Calculated properties

Calculations on a 2D sheet of ZrSiTe (uniaxial strain εxx = +1%, x ∥ shortest lattice vector) with DFT-r2SCAN yield a mean nearest-neighbour distance of 2.792 Å, a vertical distance between the top and bottom atoms of 7.054 Å, a shortest Si–X distance (X in the first shell) of 2.607 Å, a first-shell Si bond distance (max.) of 2.824 Å and an in-plane strain perpendicular to the loading direction of -0.149 %.
With PET-OMat-S (machine-learned potential), we obtain for rhombohedral Mn₂Fe₃AlS₈ (R-3m) a ΔHf of -0.5 eV atom⁻¹.
Calculations on WPd2NiGe2 (P-4m2) (at 3 GPa) with DFT-r2SCAN yield a cell volume per atom of 15 A^3/atom.
Calculations on orthorhombic GaAl₂PAs₂ (Imm2) (biaxial ε∥ = -1%, (100) plane) with DFT-PBEsol (remark: without LO-TO splitting) yield a maximum zone-center phonon frequency (no LO-TO splitting) of 435 cm^-1.
Calculations on trigonal HgSiSe (P3m1) with WC yield a cell volume per atom of 21 A^3/atom.
Calculations on tetragonal CuHf₂Sb₃ (P-4m2) with DFT-r2SCAN (remark: doubtful: the k-mesh, or the interpolation on it, may be too coarse) yield a density of states N(E) averaged over approximately EF ± 0.2 eV of 0.483 states/eV per atom.
With DFT-PBEsol, we obtain for cadmium dolomite (Mg₀.₅Cd₀.₅CO₃) a cell volume per atom of 10 A^3/atom. In the lab, it shows a volume of 10.30 Å³/atom (diffraction).
Calculations on orthorhombic CaV₂S₄ (Pnma) with DFT-r2SCAN yield a spin polarisation near the Fermi level of 99.96 % and a largest on-site spin moment of 1.971 Bohr magnetons.
Calculations on VMnFeGa (F-43m) (+2.4% uniaxial strain along [111]) with rVV10 yield a cell volume per atom of 12 A^3/atom.
With DFT-r2SCAN, we obtain for V3FeAl2C2 (P3m1) (-2% biaxial strain in the (0001) plane) a calculated Eg of 0.0 eV.
With DFT-HSE06, we obtain for monoclinic Hf₄Mn₂Fe₃Co₃ (C2/m) a density of states N(E) averaged over approximately EF ± 0.4 eV of 0.329 states/eV per atom, a spin polarisation near the Fermi level of 14.76 % and a largest on-site spin moment of 3.212 Bohr magnetons.
With WC, we obtain for Ag2HgGeS2Te2 (Aem2) (remark: doubtful: it includes the strain energy of another functional's geometry) a ΔHf of -0.1 eV atom⁻¹.
Calculations on monoclinic Mg₂SnCdSe₄ (C2/m) (biaxial ε∥ = -1.5%, (010) plane) with DFT-PBEsol (remark: doubtful: the gap is so narrow that the bands may be inverted) yield a hole effective mass (harmonic mean over directions) of 0.424 mₑ.
Calculations on tetragonal K₃NbO₈ (I-42m) with DFT-r2SCAN yield a lattice parameter a of 6.815 Å, a unit-cell edge length c of 7.752 Å, a crystal density of 3.119 g/cm³ and a mean nearest-neighbour distance of 1.831 Å. Experiment gives it a = 6.803 Å (powder X-ray diffraction).
Calculations on trigonal HgBe₃S₃Te (P3m1) with PET-MAD-S 1.6+D3(BJ) (machine-learned potential) yield a C44 of 28.96 GPa, a Hill-averaged Poisson ratio of 0.286, a polycrystalline P-wave velocity of 4.846 km s⁻¹, an isotropic aggregate VS of 2.654 km s⁻¹ and an elastic Debye temperature θD of 331.9 K.
With TPSS, we obtain for orthorhombic In₄NSb₃ (Pmm2) a density of states N(E) averaged over approximately EF ± 0.2 eV of 0.128 states/eV per atom.
Calculations on Cd2Al3GaTe8 (C2) with PBEsol0 yield a calculated Eg of 3.0 eV.
Calculations on orthorhombic La₃CuZn₂CdSi₂ (Amm2) with DFT-PBEsol yield a density of states N(E) averaged over approximately EF ± 0.2 eV of 0.477 states/eV per atom.
With DFT-r2SCAN, we obtain for trigonal ordered Mg₀.₅Zn₀.₅MoN₂ (P-3m1) a calculated smallest valence-to-conduction band gap at the same k-point of 1.976 eV.
With DFT-r2SCAN, we obtain for rhombohedral Ba₆Ni₅O₁₅ (R32) (at 6 GPa) a cell volume per atom of 13 A^3/atom.
With HSE06+D3, we obtain for triclinic PdS₂Br₆ (P-1) (remark: doubtful: it relaxed to a cell whose proportions differ from the given one's by over 8%) a cell volume per atom of 31 A^3/atom.
Calculations on tetragonal HgWO₄ (I4₁/a) with BEEF-vdW yield a cell volume per atom of 14 A^3/atom. In the lab, HgWO4 (C2/c) shows a volume of 13.47 Å³/atom (295 K, diffraction).
Calculations on tetragonal BeHg₃Te₄ (I-42m) with DFT-PBEsol (remark: doubtful: the gap is so narrow that the bands may be crossed or inverted) yield a calculated smallest valence-to-conduction band gap at the same k-point of 0.089 eV.
With DFT-PBEsol, we obtain for tetragonal CdHfN₂ (I4₁/amd) a hole effective mass (harmonic mean over directions) of 0.586 mₑ and a median of the energy distribution of optical transitions of 4.688 eV.
With DFT-PBEsol, we obtain for ZrSeS (P-4m2) (+1% uniaxial strain along [100], other dimensions held) an energy difference ΔE with respect to the unstrained lattice of 0.538 meV per atom and a σ (uniaxial, tension positive) of 0.752 GPa.
Calculations on orthorhombic Hf₃Ta₃Si₄ (Amm2) (cell parameters taken from Ti₃Ta₃Si₄) with DFT-PBEsol yield a density of states N(E) averaged over approximately EF ± 0.2 eV of 0.287 states/eV per atom.
With DFT-HSE06, we obtain for trigonal BaScRhO₆ (P-31c) (biaxial ε∥ = -2%, (0001) plane) a net magnetization of 0.2 μB/atom.
With DFT-HSE06, we obtain for monoclinic ordered Al₀.₁₂₅In₀.₃₇₅Ga₀.₅As₀.₇₅Sb₀.₂₅ (Pm) a calculated smallest valence-to-conduction band gap at the same k-point of 0.278 eV.
With DFT-r2SCAN, we obtain for triclinic ordered In₀.₂Al₀.₄Ga₀.₄Sb (P1) a cell volume per atom of 30 A^3/atom.
With PET-MAD-S 1.6 (machine-learned potential), we obtain for tetragonal AuAlS₂ (P4₂/m) a frequency of the lowest Γ-point optical mode (negative values denote imaginary frequencies) of 50.81 cm^-1.
Calculations on Sr2FeTaO6 (P4/mmm) with PET-OMat-S (machine-learned potential) yield a frequency of the lowest Γ-point optical mode (negative values denote imaginary frequencies) of 70.89 cm^-1.
Calculations on MgSc2Fe (P4/mmm) with DFT-HSE06 (remark: without LO-TO splitting) yield a maximum zone-center phonon frequency (no LO-TO splitting) of 295 cm^-1.